Simulation summary

According to PET-OMat-S (machine-learned potential), Sc2Co2Zn [Immm] has a formation energy from the elements of -0.36 eV atom⁻¹. According to PET-OMat-S (machine-learned potential), RhPt3 [Pm-3m, No. 221] (+2.4% biaxial strain in the (001) plane, other dimensions held) has an energy relative to the unstrained structure of 25.82 meV per atom and a mean in-plane stress σ∥ (positive = tensile) of 10.67 GPa. At the EAM (force field) level, CuCo [Pmma, No. 51] shows a lowest q = 0 optical phonon frequency ν_opt (minus sign if imaginary) of 117.4 1/cm. According to DFT-PBEsol, Ni3Au [P6_3/mmc, No. 194] has a single-crystal elastic constant C13 of 146.4 GPa, a single-crystal elastic constant C33 of 332.1 GPa, a single-crystal elastic constant C44 of 46.20 GPa, a largest single-site spin moment (m_max) of 0.516 μ_B, a Poisson's ratio from the Hill-averaged bulk and shear moduli of 0.372 and a longitudinal wave velocity of the polycrystalline aggregate of 4.725 km s⁻¹. According to HSE12s, Sc4GaSeS2 [P2/m, No. 10] has a volume of 19.1 Å^3/atom. According to QSGW, InAlO3 [R3c, No. 161] (-3% biaxial strain in the (10-10) plane) has a computed bandgap energy of 5.52 eV. According to DFT (r2SCAN), VTaNbN3 [P3m1, No. 156] (at 3 GPa) has a density of states N(E) averaged over approximately EF ± 0.2 eV of 0.582 states/eV per atom. At the PET-OMAD-S+D3(BJ) (machine-learned potential) level, C7H8N4Te [P2_1, No. 4] (at 3 GPa) shows a volume of 8.5 Å^3/atom. According to GFN1-xTB (tight binding), Ge7Si [P-4m2] (-2.4% biaxial strain in the (001) plane, other dimensions held) has an energy relative to the unstrained structure of 14.86 meV per atom and a mean in-plane stress σ∥ (positive = tensile) of -4.307 GPa. At the DFT (r2SCAN) level, Ti2Rh2In [P4/mbm, No. 127] (on the lattice of Ti2Co2In) shows a density of states N(E) averaged over approximately EF ± 0.2 eV of 0.603 states/eV per atom. According to MS0, S [C2/c] has a computed direct gap Eg,dir of 2.985 eV. At the DFT-PBEsol level, LaBi [P4/mmm, No. 123] (at 1.5 GPa) shows a volume of 30.2 Å^3/atom. At the HISS+SOC level, Sn6H12N3OP [R3m, No. 160] shows a computed direct gap Eg,dir of 3.764 eV. According to DFT (LDA), CoAuAl [F-43m, No. 216] (remark: not the ground state; doubtful: it includes the strain energy of another functional's geometry) has a formation energy from the elements of 0.17 eV atom⁻¹. At the DFT (r2SCAN) level, Ag2CuAu3 [P3m1, No. 156] (remark: doubtful) shows a nearest-neighbor distance averaged over all atoms of 2.775 Å. At the DFT (r2SCAN) level, In3BN4 [Imm2] shows a unit-cell edge length a of 3.214 Å, a length of lattice vector b of 10.46 Å, a c of 6.389 Å, a theoretical density of 6.358 g/cm^3 and a nearest-neighbor distance averaged over all atoms of 1.880 Å. According to DFT (r2SCAN), Ti3Ni2Al [P4/mmm, No. 123] has a volume of 14.3 Å^3/atom. At the HISS level, Sc4PdPt2Ga [R-3m, No. 166] (-0.75% uniaxial strain along [0001]) shows a computed bandgap energy of 0.00 eV. According to revTPSS, Pb3SnTi2O9 [Pm, No. 6] has a computed direct gap Eg,dir of 2.272 eV. At the DFT-PBEsol level, RhPd3 [Pmmn, No. 59] (remark: doubtful) shows a total magnetic moment per atom of 0.51 μB per atom. According to DFT (r2SCAN), La2YMn4Sn4 [Immm, No. 71] (remark: not the ground state) has a unit-cell edge length a of 4.700 Å, a length of lattice vector b of 7.374 Å, a c of 15.34 Å, a theoretical density of 6.632 g/cm^3, a nearest-neighbor distance averaged over all atoms of 2.906 Å and a min. Y–1NN distance of 3.205 Å. At the LAK level, CdSn4Se5 [I4/m, No. 87] (at 1.5 GPa) shows a volume of 28.2 Å^3/atom. At the SevenNet-l3i5 (machine-learned potential) level, CdGeO3 [R-3c] shows a volume of 10.8 Å^3/atom. In experiments on CdGeO3 (C2/c), the volume is 12.98 Å³/atom (diffraction). According to MACE-MPA-0 (machine-learned potential), CoCu3Al6 [P3m1, No. 156] (-0.5% uniaxial strain along [1-100]) has an energy relative to the unstrained structure of 0.191 meV per atom and a σ (uniaxial, tension positive) of -0.854 GPa. At the DFT (r2SCAN) level, Cs2TeO3 [P321, No. 150] shows an incompressibility of 21 GPa. According to SOGGA11, FeCoSi [P3m1, No. 156] has a density of states N(E) averaged over approximately EF ± 0.2 eV of 0.844 states/eV per atom, a spin polarization near the Fermi level of -30.90 % and a largest single-site spin moment (m_max) of 2.491 μ_B. According to DFT-PBEsol, ScNbInC [P-3m1, No. 164] has a lowest q = 0 optical phonon frequency ν_opt (minus sign if imaginary) of 62.95 1/cm. According to DFT (r2SCAN), NbVRu3Si2 [R3m, No. 160] (+2% biaxial strain in the (0001) plane) (remark: doubtful) has an energy relative to the unstrained structure of 14.98 meV per atom. According to r2SCAN+rVV10, Hf3RhFe2Al3 [P-62m, No. 189] has a density of states N(E) averaged over approximately EF ± 0.2 eV of 0.721 states/eV per atom. At the SG4 level, CsY2TlS4 [P-6m2, No. 187] shows a formation energy from the elements of -1.63 eV atom⁻¹. At the HSE06+D3 level, β-TeO2 [Pbca] (-1.6% uniaxial strain along [001]) shows a unit-cell edge length a of 5.491 Å, a length of lattice vector b of 5.597 Å, a c of 12.15 Å, a theoretical density of 5.676 g/cm^3, a nearest-neighbor distance averaged over all atoms of 1.892 Å and a min. O–1NN distance of 1.889 Å. In the lab, TeO2 (Pbca) shows a = 5.464, b = 5.607, c = 12.035 Å (diffraction, on the paper's own axes). In the lab, unstrained TeO2 (tellurite, Pbca) shows a density of 5.9 g/cm³ (specific gravity of mineral). At the hybrid DFT (HSE06) level, Cd3PbS2Te2 [R3m] shows a computed bandgap energy of 1.09 eV.